Simulation summary

Within DFT (PBE), NiCu3 [P-6m2] is found to have a DOS within ~0.2 eV of EF of 0.535 states/eV per atom and a Fermi velocity averaged over the Fermi surface of 5.302 10⁵ m/s.

NbMo2 [I4/mmm] was studied in rev-vdW-DF2, where its average volume per atom equals 16.5 Å3/atom.

LiF [Fm-3m] (+0.5% uniaxial strain along [001]) was studied in HSE06@PBE, where its calculated minimum direct band gap equals 11.39 eV. In the lab, unstrained LiF (Fm-3m) shows a band gap of 14.2 eV (single crystal, direct).

YNi₂B₂C [#139] was studied in DFT (PBEsol), where its electron-phonon resistivity at 300 K equals 29.4 μΩ·cm. Measurements on it find a resistivity of 36 μΩ cm (single crystal, 300 K).